PET-OMAD-S (machine-learned potential) run on B2 IrAl in Pm-3m finished: polycrystalline longitudinal sound velocity = 5.271 km s⁻¹, polycrystalline transverse sound velocity = 2.888 km s⁻¹, Debye temperature from elastic wave velocities = 404.1 K
PET-OMAD-S (machine-learned potential) run on Heusler LuCu₂In in Fm3̄m finished: polycrystalline longitudinal sound velocity = 3.752 km s⁻¹, polycrystalline transverse sound velocity = 1.896 km s⁻¹, Debye temperature from elastic wave velocities = 246.4 K
LDA run on Zr₂ScB₆ in R3̄m finished: polycrystalline longitudinal sound velocity = 10.15 km s⁻¹, polycrystalline transverse sound velocity = 6.622 km s⁻¹, Debye temperature from elastic wave velocities = 1010 K
PBEsol run on ZrPtGe in F4̄3m, (111)-plane biaxial strain: -2% finished: polycrystalline longitudinal sound velocity = 5.012 km s⁻¹, polycrystalline transverse sound velocity = 2.515 km s⁻¹, Debye temperature from elastic wave velocities = 316.2 K
PBEsol run on K₃NaI₄ in Pm3̄m finished: polycrystalline longitudinal sound velocity = 2.594 km s⁻¹, polycrystalline transverse sound velocity = 1.416 km s⁻¹, Debye temperature from elastic wave velocities = 136.9 K
PET-MAD-S 1.6 (machine-learned potential) run on LuLi in Pm3̄m finished: polycrystalline longitudinal sound velocity = 3.456 km s⁻¹, polycrystalline transverse sound velocity = 1.803 km s⁻¹, Debye temperature from elastic wave velocities = 212.9 K
PET-OMAD-S (machine-learned potential) run on IrSn₂ in Fm3̄m finished: polycrystalline longitudinal sound velocity = 3.847 km s⁻¹, polycrystalline transverse sound velocity = 1.761 km s⁻¹, Debye temperature from elastic wave velocities = 213.4 K
PET-OMAD-S (machine-learned potential) run on antifluorite Mg2Ge in Fm-3m, at 3 GPa finished: polycrystalline longitudinal sound velocity = 5.763 km s⁻¹, polycrystalline transverse sound velocity = 3.424 km s⁻¹, Debye temperature from elastic wave velocities = 413.8 K [measured: Mg2Ge (Fm-3m) at ambient pressure: Debye temperature 492 K (single crystal, from elastic constants)]
vdW-DF-cx run on Zn4Te3Se in P-43m finished: polycrystalline longitudinal sound velocity = 4.025 km s⁻¹, polycrystalline transverse sound velocity = 2.092 km s⁻¹, Debye temperature from elastic wave velocities = 230.4 K
PBEsol run on GaBNP in P3m1, (0001)-plane biaxial strain: +2.4% finished: polycrystalline longitudinal sound velocity = 8.236 km s⁻¹, polycrystalline transverse sound velocity = 5.123 km s⁻¹, Debye temperature from elastic wave velocities = 729.9 K
PET-OMAD-S (machine-learned potential) run on C15 yttrium dialuminide finished: polycrystalline longitudinal sound velocity = 6.101 km s⁻¹, polycrystalline transverse sound velocity = 3.737 km s⁻¹, Debye temperature from elastic wave velocities = 454.2 K [measured: Debye temperature 473 K (MgCu2 type, calorimetric, specific heat)]
PET-OMAD-S (machine-learned potential) run on RbCl (rubidium chloride) in Pm3̄m finished: polycrystalline longitudinal sound velocity = 3.193 km s⁻¹, polycrystalline transverse sound velocity = 1.821 km s⁻¹, Debye temperature from elastic wave velocities = 195.4 K [measured: RbCl (B1, Fm-3m): longitudinal speed of sound 3.09 km/s (polycrystal); RbCl (Fm-3m): transverse speed of sound 1.66 km/s (at 298 K), Debye temperature 165 K (calorimetric, low-temperature limit)]
PET-OMAD-S (machine-learned potential) run on half-Heusler LiMgP in F-43m finished: polycrystalline longitudinal sound velocity = 7.416 km s⁻¹, polycrystalline transverse sound velocity = 4.591 km s⁻¹, Debye temperature from elastic wave velocities = 578.1 K
PET-OMAD-S (machine-learned potential) run on pyrite-type PtBi2 in Pa-3 finished: polycrystalline longitudinal sound velocity = 3.045 km s⁻¹, polycrystalline transverse sound velocity = 1.429 km s⁻¹, Debye temperature from elastic wave velocities = 163.2 K [measured: Debye temperature 199 K (cubic beta phase, single crystal, calorimetric, relaxation calorimetry)]
PBEsol run on ScAlN2 in R-3m, +1.12% shear strain between [0001] and [11-20] finished: polycrystalline longitudinal sound velocity = 10.24 km s⁻¹, polycrystalline transverse sound velocity = 6.137 km s⁻¹, Debye temperature from elastic wave velocities = 946.5 K
PET-OMAD-S (machine-learned potential) run on sulvanite Cu3NbTe4 in P-43m finished: polycrystalline longitudinal sound velocity = 2.988 km s⁻¹, polycrystalline transverse sound velocity = 1.660 km s⁻¹, Debye temperature from elastic wave velocities = 187.5 K